Computed values

With DFT (PBEsol), we obtain for NaTaO3 [R3c] an atomic volume of 12 A^3/atom. In the lab, NaTaO3 (Pnma) shows a volume of 12.54 Å³/atom (diffraction). With PET-OMat-S+D3(BJ) (machine-learned potential), we obtain for a neutral In vacancy (site 3 of 3) in In5AlP6 [P-4m2] (24-atom cell, from the pure elements) a formation energy of 4.1 eV.